With PBEsol, we obtain for NiCu (Pm-3m, no. 221) a volume of 10.8 Å³ per atom.
Calculations on HoOs2Sn2 (I4/mmm, no. 139) with PBEsol yield a volume of 21.1 Å³ per atom.
With vdW-DF-cx, we obtain for LiSbO2 (P4mm, no. 99) (remark: doubtful: it relaxed to a cell whose proportions differ from the given one's by over 8%) a volume of 14.1 Å³ per atom.
With SevenNet-0 (machine-learned potential), we obtain for InGa3Al2N6 (Cm, no. 8) (-0.75% (001) biaxial strain) a volume of 11.9 Å³ per atom.
Calculations on ordered AlAs0.5P0.5 (P3m1, no. 156) (-1.5% (10-10) biaxial strain) with SevenNet-0 (machine-learned potential) yield a volume of 21.8 Å³ per atom.
Calculations on AgGa2 (R-3m) with PBE yield a volume of 18.3 Å³ per atom.
With CHGNet 0.3.0 (machine-learned potential), we obtain for Co4GaGe3 (R3, no. 146) (+1% (11-20) biaxial strain) a volume of 12.5 Å³ per atom.
Calculations on barium cadmium niobate (P-3m1, no. 164) with PBE yield a volume of 14.9 Å³ per atom.
With PBE, we obtain for ZrVFe (Amm2, no. 38) a volume of 15.3 Å³ per atom.
Calculations on Ti3SiO8 (P2/m) (-3.6% biaxial strain in the (001) plane) with PET-OMat-S (machine-learned potential) yield a volume of 9.7 Å³ per atom.
With PBEsol, we obtain for Mg3MnO4 (C2/m) (+0.75% uniaxial strain along [001]) a volume of 9.7 Å³ per atom.
With MACE-MPA-0 (machine-learned potential), we obtain for Cu2InAlO4 (R-3m) (+1% uniaxial strain along [0001]) a volume of 12.3 Å³ per atom.
With PBE+D3(BJ), we obtain for WMo3S6Se2 (P3m1, no. 156) (+4.5% (0001) biaxial strain) a volume of 19.2 Å³ per atom.
Calculations on AuCuI2 (P3m1, no. 156) with WC yield a volume of 30.4 Å³ per atom.
With PBEsol, we obtain for cobalt disulphide (Pa-3, no. 205) (under an applied pressure of 3 GPa) a volume of 12.8 Å³ per atom. Experimentally, CoS2 (Pa-3) at ambient pressure has a volume of 14.16 Å³/atom (295 K, diffraction).
Calculations on MgCdScGa3O8 (R3m, no. 160) with PBEsol yield a volume of 11.3 Å³ per atom.